compound; space group; case; method; remark; result; lab value
Y4Fe9Ge2Si3; R-3m; -; PBE; -; maximum local spin moment 1.760 μB; -
rock-salt TiN; -; -; PBE; -; "electronic DOS in a window of about ±0.2 eV centered on the Fermi energy 0.405 states/eV per atom; mean magnitude of the group velocity on the Fermi surface 7.286 10⁵ m/s"; -
ScGaN2; P4/mmm; on the lattice of ScInN2; WC; doubtful; electronic DOS in a window of about ±0.2 eV centered on the Fermi energy 0.061 states/eV per atom; -
Ag3Al5; P4/mmm; +1% biaxial strain in the (001) plane; EAM (force field); -; "strain-induced change in total energy 0.978 meV per atom; average in-plane stress (tensile positive) 0.914 GPa"; -
wurtzite MgS; P63mc; -; PBEsol; -; formation energy per atom -1.42 eV per atom; MgS (Fm-3m): formation enthalpy = -346 kJ/mol (298.15 K)
WPI; -; two-dimensional (2D) nanosheet, +3% biaxial strain in its plane; r2SCAN; -; lowest optical phonon frequency at Γ (imaginary shown as negative) 70.45 1/cm; -
Cd2MnSiO6; Fm-3m; -; PBE; not the ground state; maximum local spin moment 2.483 μB; -
RhCo7; Fmmm; -; rev-vdW-DF2; -; "electronic DOS in a window of about ±0.2 eV centered on the Fermi energy 1.257 states/eV per atom; spin polarization ratio near the Fermi energy -58.49 %; maximum local spin moment 1.685 μB"; -
Mg3Cd; Pm-3m; -; CHGNet 0.3.0 (machine-learned potential); -; "polycrystalline shear modulus in the Voigt-Reuss-Hill approximation 7.26 GPa; aggregate Young's modulus Y (VRH) 20.39 GPa; C11 41.39 GPa; C12 32.27 GPa; C44 9.92 GPa; polycrystalline Poisson's ratio ν (Hill average) 0.404"; -
BaAg4La; F-43m; -; PBEsol; -; formation energy per atom -0.13 eV per atom; -
cubic perovskite SrRuO3; -; -; HSE03; not the ground state; maximum local spin moment 1.378 μB; SrRuO3 (Pnma): ordered moment = 1.4 μB (for Ru, neutron powder diffraction)
Sc6C5N; C2/m; -; LDA; -; formation energy per atom -0.56 eV per atom; -
In2AuCl3; P-3m1; at 3 GPa; PBE; -; average volume per atom 26.2 Å³/atom; -
TiSi; Cmmm; -; r2SCAN; -; lowest optical phonon frequency at Γ (imaginary shown as negative) 146.5 1/cm; -
TiRuIrAl; P4mm; +2% uniaxial strain along [110]; r2SCAN; -; lowest optical phonon frequency at Γ (imaginary shown as negative) 135.5 1/cm; -
ScIn2YN4; P3m1; +3% biaxial strain in the (11-20) plane, other dimensions held; HSE06; -; theoretical electronic band gap 1.56 eV; -
In2NAs; R3m; +2% uniaxial strain along [0001]; LDA; -; electronic DOS in a window of about ±0.2 eV centered on the Fermi energy 0.161 states/eV per atom; -
Na4MoWO8; F-43m; +2.4% uniaxial strain along [110]; optB88-vdW; doubtful; electron effective mass 7.38 m_e; -
PbMgSeTe; R3m; -; PET-OMat-S (machine-learned potential); -; formation energy per atom -0.72 eV per atom; -
CrNbS4; P-6m2; -; revTPSS; doubtful; electronic DOS in a window of about ±0.2 eV centered on the Fermi energy 0.477 states/eV per atom; -
AlIn3O6; R3; -1.6% biaxial strain in the (0001) plane; r²SCAN+rVV10; -; theoretical electronic band gap 2.32 eV; -
anatase-type SnO2; I41/amd; -; GW (G₀W₀@PBE); -; theoretical electronic band gap 3.25 eV; SnO2 (P42/mnm): band gap = 3.5 eV (n-type electrode)
BaSrHfTiO6; F-43m; -; r2SCAN; -; formation energy per atom -3.58 eV per atom; -
Rb2NiTe2; Immm; +2% uniaxial strain along [010]; r²SCAN+rVV10; -; "strain-induced change in total energy 1.333 meV per atom; tension-positive uniaxial stress 0.645 GPa"; -
Si6C5Ge; P3m1; at 1.5 GPa; rev-vdW-DF2; -; average volume per atom 12.1 Å³/atom; -
LaBMnO5; P3_1; -; PBE+U; -; total magnetic moment per atom 0.38 μB per atom; -
WC-type CrC; -; -; PBEsol; without LO-TO splitting; highest phonon wavenumber at q = 0 (without LO–TO splitting) 632 1/cm; -
Fe3Co8Pd; P2/m; -; EAM (force field); without LO-TO splitting; highest phonon wavenumber at q = 0 (without LO–TO splitting) 296 1/cm; -
In4GaN5; R-3m; -; PET-MAD-S 1.6 (machine-learned potential); -; bulk modulus B0 196 GPa; -
W3MoSe8; Pmm2; -0.75% biaxial strain in the (010) plane; GFN1-xTB (tight binding); -; "harmonic mean of the directional hole effective masses 0.824 m_e; strain-induced change in total energy 1.225 meV per atom; average in-plane stress (tensile positive) -1.426 GPa"; -
cotunnite (PbCl2); -; +2.25% biaxial strain in the (010) plane, other dimensions held; r2SCAN; -; theoretical electronic band gap 4.27 eV; unstrained PbCl2 (orthorhombic, Pnma): band gap = 4.86 eV (5 K, from n=1 and n=2 excitons, assumed hydrogenic, exciton series)
Cd2SSe; P4/mmm; +1.6% uniaxial strain along [001]; PBEsol; -; average volume per atom 21.3 Å³/atom; -